Mg3ZnO4 (#10)
functional: DFT (PBE)
VRH shear modulus G: 99.41 GPa
VRH-averaged elastic modulus E: 245.1 GPa
ν_VRH: 0.233
polycrystalline longitudinal elastic wave velocity vl: 8.146 km/s
shear sound speed (polycrystalline): 4.807 km/s

sodium iodide (#225)
functional: GW (G0W0@PBE)
theoretical bandgap: 5.80 eV
experimental value: band gap 5.9 eV (rock salt, mostly low-temperature values)

YAgSTe (#25)
functional: GLLB-SC
me*: 0.46 m₀

wurtzite InP (P63mc)
functional: HSE06@PBE
theoretical smallest direct gap: 1.418 eV
experimental value: InP (P63mc): band gap 1.42 eV (nanostructure, 300 K, photoluminescence)